{"formula": "cubic calcium hafnate", "case": "at 2 GPa", "xc": "WC", "remark": "doubtful", "hole mass (harmonic mean over directions) [m_e]": 1.264}
{"formula": "In₂AlAs₂Sb", "sg": "P3m1, No. 156", "xc": "r2SCAN meta-GGA", "remark": "without LO-TO splitting", "highest zone-center phonon frequency [cm-1]": 318}
{"formula": "La2FeAlO6", "sg": "R-3", "case": "-0.8% biaxial strain in the (0001) plane", "xc": "GGA-PBEsol", "strain normal to the (0001) plane [%]": 0.609}
{"formula": "GeBiSbS4", "case": "sheet, +1% biaxial strain in its plane", "xc": "r2SCAN+rVV10", "remark": "doubtful", "ionization energy [eV]": 5.92}
{"formula": "TiSSe", "case": "sheet, +2.4% uniaxial strain in its plane, at right angles to a shortest lattice vector, other dimensions held", "xc": "GFN1-xTB (tight binding)", "energy relative to the unstrained cell [meV/atom]": 2.457, "uniaxial stress, positive in tension [N/m]": 0.985}
{"formula": "SnSi4", "sg": "R3m", "case": "-2.4% biaxial strain in the (0001) plane", "xc": "GFN1-xTB (tight binding)", "energy relative to the unstrained cell [meV/atom]": 12.37, "mean in-plane stress, positive in tension [GPa]": -3.478}
{"formula": "Ir₃Pt", "sg": "Cmmm, No. 65", "case": "+0.8% uniaxial strain along [100]", "xc": "PET-OMAD-S (machine-learned potential)", "volume [Å³/atom]": 14.3}
{"formula": "MoReSe₄", "sg": "P6̄m2, No. 187", "xc": "rev-vdW-DF2", "net magnetic moment [μB/atom]": 0.06}
{"formula": "cubic indium nitride", "case": "+2% biaxial strain in the (111) plane", "xc": "GFN1-xTB (tight binding)", "remark": "without LO-TO splitting", "highest zone-center phonon frequency [cm-1]": 418, "experiment": "InN (F-43m): highest zone-centre phonon 457 cm⁻¹ (film, Raman scattering)"}
{"formula": "orthorhombic silicon diselenide", "case": "+1.5% biaxial strain in the (001) plane", "xc": "PBEsol+D3", "remark": "doubtful: it relaxed to a cell whose proportions differ from the given one's by over 8%", "hole mass (harmonic mean over directions) [m_e]": 1.105, "energy relative to the unstrained cell [meV/atom]": 1.428, "mean in-plane stress, positive in tension [GPa]": 0.566}
{"formula": "ordered Sc₀.₈In₀.₂N", "sg": "R3̄m, No. 166", "case": "+1.12% shear strain between [0001] and [1-100]", "xc": "GGA-PBEsol", "hole mass (harmonic mean over directions) [m_e]": 0.382, "energy relative to the unstrained cell [meV/atom]": 0.544, "shear stress [GPa]": 1.357}
{"formula": "antifluorite dimagnesium carbide", "xc": "GGA-PBEsol", "lowest optical phonon at the zone centre (negative if imaginary) [cm⁻¹]": 375.8, "mean electronic relative permittivity": 8.804, "long-wavelength refractive index (mean over directions)": 2.967, "birefringence (extraordinary less ordinary index)": 0.000}